First-principles data

At the HSE06+D3(BJ) level, O1-NiO2 in P-3m1, No. 164 shows a calculated largest Eg near the Fermi energy of 2.695 eV and a calculated HOMO-LUMO energy gap ΔEHL of 2.695 eV.
At the HSE level, a neutral vacancy on the Ta sublattice in Li3 O4 Ta1 in C2/m, No. 12 (simulation box of 48 atoms) (remark: doubtful) shows a calculated largest Eg near the Fermi energy of 1.808 eV. Experimentally, undoped Li3 O4 Ta1 (alloy, Fm-3m) has a band gap of 4.65 eV.
At the HSE level, a neutral S vacancy (site 3 of 6) in a sheet of Hf2S3Se (36-atom cell) shows a calculated largest Eg near the Fermi energy of 1.880 eV.
At the GGA-PBEsol level, Te replacing Cl in Br1 Cl1 Li2 in I-42d, No. 122 (1 out of 8) shows a calculated largest Eg near the Fermi energy of 3.107 eV and a calculated HOMO-LUMO energy gap ΔEHL of 0.000 eV.
At the HSE level, a neutral vacancy on the F sublattice in Cd1 Cs2 F6 Ni1 in Fm-3m, No. 225 (simulation box of 30 atoms) (remark: not the ground state) shows a calculated largest Eg near the Fermi energy of 2.586 eV, a calculated HOMO-LUMO energy gap ΔEHL of 0.645 eV, a net spin magnetization integrated over the cell of 5 μB and a largest on-site spin moment of 1.805 μB.
According to vdW-DF, Sn replacing Cr (site 1 of 2) in Ca1 Cr2 Hf1 O6 in R3, No. 146 (1 out of 8) has a calculated largest Eg near the Fermi energy of 1.349 eV and a calculated HOMO-LUMO energy gap ΔEHL of 0.000 eV.
At the r²SCAN0 level, F1 H1 Mg1 O1 in Pnma, No. 62 shows a calculated largest Eg near the Fermi energy of 8.118 eV and a calculated HOMO-LUMO energy gap ΔEHL of 8.118 eV.
According to r²SCAN, a neutral Ga-on-Te antisite in a sheet of HgGaTeI (36-atom cell) has a calculated largest Eg near the Fermi energy of 1.216 eV and a calculated HOMO-LUMO energy gap ΔEHL of 0.000 eV.
According to r²SCAN, Te substituting for Cu in delafossite LaCuO2 in R-3m (12.5% Te) has a calculated largest Eg near the Fermi energy of 2.269 eV and a calculated HOMO-LUMO energy gap ΔEHL of 0.000 eV.
At the HSE12 level, a neutral Bi vacancy in BiGaO3 in Cm (30-atom cell) shows a calculated largest Eg near the Fermi energy of 2.745 eV, a calculated HOMO-LUMO energy gap ΔEHL of 1.335 eV, a net spin magnetization integrated over the cell of 1 μB and a largest on-site spin moment of 0.250 μB.
At the HSE level, Hf replacing Sc in Bi1 O4 Sc1 in Cmmm, No. 65 (1 out of 4) shows a calculated largest Eg near the Fermi energy of 1.883 eV and a calculated HOMO-LUMO energy gap ΔEHL of 0.000 eV.
At the HSE level, Bi replacing S (site 1 of 2) in Ca5 S6 Sr1 in C2/m, No. 12 (1 out of 18) shows a calculated largest Eg near the Fermi energy of 1.177 eV, a calculated HOMO-LUMO energy gap ΔEHL of 0.649 eV, a net spin magnetization integrated over the cell of 1 μB and a largest on-site spin moment of 0.436 μB.
At the AK13 level, Sn replacing Si in As1 Cd1 P1 Si1 in I212121, No. 24 (1 out of 10) shows a calculated largest Eg near the Fermi energy of 2.002 eV and a calculated HOMO-LUMO energy gap ΔEHL of 2.002 eV.
At the r²SCAN level, Ga1 Se1 in P-6m2, No. 187 shows a calculated largest Eg near the Fermi energy of 1.450 eV and a calculated HOMO-LUMO energy gap ΔEHL of 1.450 eV. Measurements on Ga1 Se1 (P-6m2) find a band gap of 2.1 eV (layered bulk, photoluminescence).
According to DD-RSH-CAM, K2 Pb1 Se1 Te1 in P-1, No. 2 has a calculated largest Eg near the Fermi energy of 2.019 eV and a calculated HOMO-LUMO energy gap ΔEHL of 2.019 eV.
At the r²SCAN level, Ca replacing Na in H6 Li1 Na2 Rh1 in P-3m1, No. 164 (1 out of 6) shows a calculated largest Eg near the Fermi energy of 3.152 eV and a calculated HOMO-LUMO energy gap ΔEHL of 0.000 eV.
According to SCAN, Ba3 Hf2 O7 in I4/mmm, No. 139 has a calculated largest Eg near the Fermi energy of 4.124 eV and a calculated HOMO-LUMO energy gap ΔEHL of 4.124 eV.
According to DD-PBE0, a neutral vacancy on the Se sublattice (next to 4 Zn) in Mg1 Se5 Zn4 in I-4, No. 82 (simulation box of 30 atoms) has a calculated largest Eg near the Fermi energy of 2.594 eV and a calculated HOMO-LUMO energy gap ΔEHL of 2.594 eV.
At the DFT-LDA level, Ag3 P11 in Cm, No. 8 shows a calculated largest Eg near the Fermi energy of 0.613 eV and a calculated HOMO-LUMO energy gap ΔEHL of 0.613 eV.
At the DD-r²SCANH level, C6 Cs2 N6 Os1 Zn1 in Fm-3m, No. 225 shows a calculated largest Eg near the Fermi energy of 6.851 eV and a calculated HOMO-LUMO energy gap ΔEHL of 6.851 eV.
At the SOGGA11 level, LiScTl2F6 in Fm-3m shows a calculated largest Eg near the Fermi energy of 5.106 eV and a calculated HOMO-LUMO energy gap ΔEHL of 5.106 eV.
At the HSE level, S replacing Se (next to 1 Al and 2 In) in Al1 Cu1 In4 Se8 in P-42m, No. 111 (12.5% S doping) shows a calculated largest Eg near the Fermi energy of 1.296 eV and a calculated HOMO-LUMO energy gap ΔEHL of 1.296 eV.
According to DD-r²SCANH, Se replacing Cl (4-fold site) in Cl3 Rb1 in R-3m, No. 166 (1 out of 24) (remark: doubtful: the run may have ended in a false, metastable or unconverged electronic or spin state) has a calculated largest Eg near the Fermi energy of 3.125 eV and a calculated HOMO-LUMO energy gap ΔEHL of 0.000 eV.
According to HSE, Cs replacing Ba (10-fold site) in Ba4 Br6 O1 in P63mc, No. 186 (1 out of 16) has a calculated largest Eg near the Fermi energy of 3.628 eV, a calculated HOMO-LUMO energy gap ΔEHL of 1.897 eV, a net spin magnetization integrated over the cell of 1 μB and a largest on-site spin moment of 0.922 μB.